Compound & Space group & System & Theory & Remark & Maximum zone-center phonon frequency (no LO-TO splitting) [cm-1] & lab value \\
\hline
CaCd2As2 & P-3m1 & -1% biaxial strain in the (0001) plane & SevenNet-0 (machine-learned potential) & without LO-TO splitting & 162 & - \\
tetragonal BaO2 & I4/mmm & +0.8% biaxial strain in the (100) plane & GGA-PBEsol & without LO-TO splitting & 914 & unstrained BaO2 (I4/mmm): highest zone-centre phonon = 843 cm⁻¹ (powder, Raman) \\
rocksalt titanium mononitride & - & at 6 GPa & GFN1-xTB (tight binding) & without LO-TO splitting & 306 & - \\
HfO$_{2}$ (hafnium dioxide) & P4$_{2}$/nmc & at 2 GPa & MACE-MPA-0+D3(BJ) (machine-learned potential) & without LO-TO splitting & 674 & HfO2 (P21/c) at ambient pressure: highest zone-centre phonon = 773 cm⁻¹ (Raman scattering) \\
In$_{2}$AlGaO$_{6}$ & R3 & - & GGA-PBE & without LO-TO splitting & 629 & - \\
ZnTe (zinc telluride) & P6$_{4}$22 & - & Stillinger-Weber (force field) & doubtful: it relaxed to a cell whose proportions differ from the given one's by over 8%; without LO-TO splitting & 237 & ZnTe (zinc blende, F-43m): highest zone-centre phonon = 177 cm⁻¹ (single crystal, 300 K, off-resonance Raman) \\
CsCl-type ruthenium aluminide & - & - & LDA & without LO-TO splitting & 325 & - \\
Mn3Ni3Sn2 & P4mm & - & PET-OMat-S (machine-learned potential) & without LO-TO splitting & 262 & - \\